How well do first-principles methods describe BaVAs2O8 (P21/c)?

Volume
- calculated, r2SCAN+U: 14.21 Å³/atom
- measured: 13.99 Å³/atom (diffraction)